Calculated properties

DFT (r2SCAN) run on AgTeF6 [Fm-3m] finished: a-axis lattice constant = 8.602 angstrom, crystal density = 3.647 g/cm3, mean NN distance = 2.028 angstrom
r²SCAN+D3(BJ) run on PtSnS2Se2 [Pm], at 6 GPa finished: a-axis lattice constant = 5.104 angstrom, unit-cell parameter b = 3.663 angstrom, unit-cell parameter c = 6.301 angstrom, crystal density = 7.554 g/cm3, mean NN distance = 2.451 angstrom, ⟨d⟩ from the Pt site to its 6 NNs = 2.445 angstrom
DFT (r2SCAN) run on MgScPt [Cmcm], -1.5% biaxial strain in the (001) plane finished: a-axis lattice constant = 4.262 angstrom, unit-cell parameter b = 9.113 angstrom, unit-cell parameter c = 5.670 angstrom, crystal density = 7.973 g/cm3, mean NN distance = 2.741 angstrom, shortest Pt–neighbor distance in the first coordination shell = 2.737 angstrom
DFT (r2SCAN) run on AlInN2 [R-3m], pressurized to 2.5 GPa finished: a-axis lattice constant = 3.064 angstrom, unit-cell parameter c = 15.23 angstrom, crystal density = 6.827 g/cm3, mean NN distance = 2.133 angstrom, shortest N–neighbor distance in the first coordination shell = 2.083 angstrom, longest N bond length in the first coordination shell = 2.281 angstrom
r²SCAN+rVV10 run on Zn3NCl2I [Pm] finished: a-axis lattice constant = 6.176 angstrom, unit-cell parameter b = 3.634 angstrom, unit-cell parameter c = 6.637 angstrom, crystal density = 4.550 g/cm3, mean NN distance = 2.148 angstrom, interaxial angle β in the conventional cell = 91.71 degrees
DFT (r2SCAN) run on HfZrO4 [P-4m2], at 2.5 GPa finished: a-axis lattice constant = 3.570 angstrom, unit-cell parameter c = 5.168 angstrom, crystal density = 8.411 g/cm3, mean NN distance = 2.063 angstrom, shortest Zr–neighbor distance in the first coordination shell = 2.069 angstrom, longest Zr bond length in the first coordination shell = 2.069 angstrom
DFT (r2SCAN) run on Al4ScY [F-43m] finished: a-axis lattice constant = 7.712 angstrom, crystal density = 3.501 g/cm3, mean NN distance = 2.880 angstrom
DFT (r2SCAN) run on MoTaCN [Imm2] finished: a-axis lattice constant = 2.875 angstrom, unit-cell parameter b = 2.889 angstrom, unit-cell parameter c = 10.20 angstrom, crystal density = 11.87 g/cm3, mean NN distance = 2.201 angstrom
hybrid DFT (HSE06) run on Rb3CuI2 [Immm], +0.5% biaxial strain in the (001) plane finished: a-axis lattice constant = 5.244 angstrom, unit-cell parameter b = 7.443 angstrom, unit-cell parameter c = 15.66 angstrom, crystal density = 3.118 g/cm3, mean NN distance = 3.689 angstrom, shortest Rb–neighbor distance in the first coordination shell = 3.671 angstrom
DFT (r2SCAN) run on SrCu2SiS4 [I-42m], +3.6% biaxial strain in the (001) plane finished: a-axis lattice constant = 6.431 angstrom, unit-cell parameter c = 7.739 angstrom, crystal density = 3.850 g/cm3, mean NN distance = 2.328 angstrom, shortest S–neighbor distance in the first coordination shell = 2.138 angstrom, longest S bond length in the first coordination shell = 2.438 angstrom; vs expt.: unstrained SrCu2SiS4 (phase not stated): density 3.825 g/cm³ (X-ray density, trigonal)
hybrid DFT (HSE06) run on Ga2Cu2SeTe3 [C2], (001) plane strained biaxially by -3.6% finished: a-axis lattice constant = 12.69 angstrom, unit-cell parameter b = 5.758 angstrom, unit-cell parameter c = 6.121 angstrom, crystal density = 6.008 g/cm3, mean NN distance = 2.472 angstrom, shortest Te–neighbor distance in the first coordination shell = 2.543 angstrom
r²SCAN+D3(BJ) run on VF5 [Cc] (remark: doubtful: two programs disagree under rVV10) finished: a-axis lattice constant = 7.429 angstrom, unit-cell parameter c = 7.742 angstrom, shortest F–neighbor distance in the first coordination shell = 1.696 angstrom
DFT-PBEsol run on Al2Ga2N3P [P3m1], +2.4% axial strain in the [1-100] direction finished: a-axis lattice constant = 3.343 angstrom, unit-cell parameter c = 10.89 angstrom, crystal density = 4.262 g/cm3, mean NN distance = 1.983 angstrom, shortest P–neighbor distance in the first coordination shell = 2.208 angstrom, longest P bond length in the first coordination shell = 2.377 angstrom
DFT (r2SCAN) run on SiO2 [Cc], +1.6% biaxial strain in the (010) plane finished: a-axis lattice constant = 5.134 angstrom, unit-cell parameter b = 8.638 angstrom, unit-cell parameter c = 8.414 angstrom, crystal density = 2.140 g/cm3, mean NN distance = 1.609 angstrom, shortest Si–neighbor distance in the first coordination shell = 1.606 angstrom; vs expt.: SiO2 (Cc): a = 18.49, b = 4.991 Å (single crystal, single-crystal X-ray diffraction, on the paper's own axes); unstrained SiO2 (low tridymite (monoclinic), Cc): density 2.27 g/cm³ (293 K)
DFT (r2SCAN) run on InScN2 [Pmn2_1] finished: a-axis lattice constant = 3.502 angstrom, unit-cell parameter b = 6.940 angstrom, unit-cell parameter c = 4.933 angstrom, crystal density = 5.202 g/cm3, mean NN distance = 2.113 angstrom
DFT (r2SCAN) run on MgAgAs-type PtTiGe, +1% axial strain in the [111] direction finished: a-axis lattice constant = 5.959 angstrom, crystal density = 9.908 g/cm3, mean NN distance = 2.576 angstrom, shortest Ge–neighbor distance in the first coordination shell = 2.577 angstrom, longest Ge bond length in the first coordination shell = 2.592 angstrom, average Poisson strain = -0.271 %; vs expt.: unstrained PtTiGe (F-43m): a = 5.935 Å (powder, diffraction)
DFT (r2SCAN) run on NiPtGe2Si2 [R-3m], +2.4% axial strain in the [0001] direction finished: a-axis lattice constant = 4.019 angstrom, unit-cell parameter c = 20.27 angstrom, crystal density = 7.997 g/cm3, mean NN distance = 2.451 angstrom, shortest Si–neighbor distance in the first coordination shell = 2.432 angstrom, longest Si bond length in the first coordination shell = 2.506 angstrom
DFT (r2SCAN) run on La2Mg3Ba [P4/mmm], -1.5% axial strain in the [110] direction finished: a-axis lattice constant = 4.032 angstrom, unit-cell parameter c = 12.68 angstrom, crystal density = 3.930 g/cm3, mean NN distance = 3.486 angstrom, shortest Mg–neighbor distance in the first coordination shell = 3.420 angstrom, longest Mg bond length in the first coordination shell = 4.032 angstrom
DFT (r2SCAN) run on AgNa3Cl3Br [Pm-3m] finished: a-axis lattice constant = 5.668 angstrom, crystal density = 3.312 g/cm3, mean NN distance = 2.834 angstrom
hybrid DFT (HSE06) run on monoclinic NbYO4 finished: a-axis lattice constant = 7.040 angstrom, unit-cell parameter b = 10.97 angstrom, unit-cell parameter c = 5.069 angstrom, crystal density = 5.565 g/cm3, mean NN distance = 1.943 angstrom, interaxial angle β in the conventional cell = 131.5 degrees; vs expt.: a = 7.645, b = 10.999, c = 5.317 Å (structure refinement by Weitzel & Schröcke, on the paper's own axes), density 5.57 g/cm³ (β-fergusonite, calculated from cell)
DFT (r2SCAN) run on MoSrSe4 [I4_1/a] finished: a-axis lattice constant = 6.611 angstrom, unit-cell parameter c = 16.48 angstrom, crystal density = 4.605 g/cm3, mean NN distance = 2.467 angstrom
DFT (r2SCAN) run on ZrBaN2 [I-42d] finished: a-axis lattice constant = 6.003 angstrom, unit-cell parameter c = 8.627 angstrom, crystal density = 5.481 g/cm3, mean NN distance = 2.249 angstrom, average distance between Zr and its 4 nearest neighbours = 2.078 angstrom
hybrid DFT (HSE06) run on SiGe [P-6m2] finished: a-axis lattice constant = 3.918 angstrom, unit-cell parameter c = 12.86 angstrom, crystal density = 3.913 g/cm3, mean NN distance = 2.391 angstrom, shortest Ge–neighbor distance in the first coordination shell = 2.399 angstrom, longest Ge bond length in the first coordination shell = 2.476 angstrom
r²SCAN+D3(BJ) run on GaInS2Se [Cmc2_1], -1.5% axial strain in the [010] direction finished: a-axis lattice constant = 3.856 angstrom, unit-cell parameter b = 19.24 angstrom, unit-cell parameter c = 6.218 angstrom, crystal density = 4.717 g/cm3, mean NN distance = 2.352 angstrom, shortest S–neighbor distance in the first coordination shell = 2.230 angstrom
HSE06+D3 run on N2O [Pnma], pressurized to 1 GPa finished: a-axis lattice constant = 5.893 angstrom, unit-cell parameter b = 5.519 angstrom, unit-cell parameter c = 5.313 angstrom, crystal density = 1.692 g/cm3, mean NN distance = 1.145 angstrom, shortest O–neighbor distance in the first coordination shell = 1.187 angstrom; vs expt.: N2O (solid, Pa-3) at ambient pressure: density 1.605 g/cm³ (78 K)
DFT (r2SCAN) run on HgCu3Ti4 [I4/mmm] finished: a-axis lattice constant = 5.501 angstrom, unit-cell parameter c = 7.995 angstrom, crystal density = 7.999 g/cm3, mean NN distance = 2.751 angstrom
DFT-PBEsol run on CaCN2 [C2/m] finished: a-axis lattice constant = 6.343 angstrom, unit-cell parameter b = 3.662 angstrom, unit-cell parameter c = 5.363 angstrom, crystal density = 2.325 g/cm3, mean NN distance = 1.537 angstrom, average distance between Ca and its 6 nearest neighbours = 2.445 angstrom; vs expt.: CaCN2 (hexagonal, R-3m): density 2.29 g/cm³ (298 K)
DFT (r2SCAN) run on Bi4O7 [P-1] finished: a-axis lattice constant = 6.766 angstrom, unit-cell parameter b = 7.005 angstrom, unit-cell parameter c = 7.817 angstrom, crystal density = 9.158 g/cm3, mean NN distance = 2.131 angstrom; vs expt.: a = 6.725, b = 6.995, c = 7.796 Å (295 K, synchrotron and neutron powder diffraction, on the paper's own axes)
DFT (r2SCAN) run on α-V2O5 [Pmmn], (001) plane strained biaxially by -1% finished: a-axis lattice constant = 3.506 angstrom, unit-cell parameter b = 11.40 angstrom, unit-cell parameter c = 4.466 angstrom, crystal density = 3.383 g/cm3, mean NN distance = 1.682 angstrom, shortest O–neighbor distance in the first coordination shell = 1.572 angstrom; vs expt.: V2O5 (Pmmn): a = 11.51, c = 4.37 Å (single crystal, on the paper's own axes); unstrained V2O5 (rhombic, Pmmn): density 3.357 g/cm³ (291 K)
DFT (r2SCAN) run on CdMg2CaO4 [Cmmm], (001) plane strained biaxially by -1.5% finished: a-axis lattice constant = 6.289 angstrom, unit-cell parameter b = 8.939 angstrom, unit-cell parameter c = 3.254 angstrom, crystal density = 4.813 g/cm3, mean NN distance = 2.233 angstrom, shortest Mg–neighbor distance in the first coordination shell = 2.235 angstrom
DFT (r2SCAN) run on Ru3P2 [P-3m1] finished: a-axis lattice constant = 3.791 angstrom, unit-cell parameter c = 5.527 angstrom, crystal density = 8.815 g/cm3, mean NN distance = 2.319 angstrom
r²SCAN+D3(BJ) run on C2HgN2 [I-42d], pressurized to 0.5 GPa finished: a-axis lattice constant = 9.446 angstrom, unit-cell parameter c = 8.615 angstrom, crystal density = 4.366 g/cm3, mean NN distance = 1.329 angstrom, shortest Hg–neighbor distance in the first coordination shell = 2.027 angstrom, longest Hg bond length in the first coordination shell = 2.027 angstrom; vs expt.: C2HgN2 (I-42d) at ambient pressure: density 4 g/cm³; C2HgN2 (tetragonal, I-42d) at ambient pressure: a = 9.643, c = 8.88 Å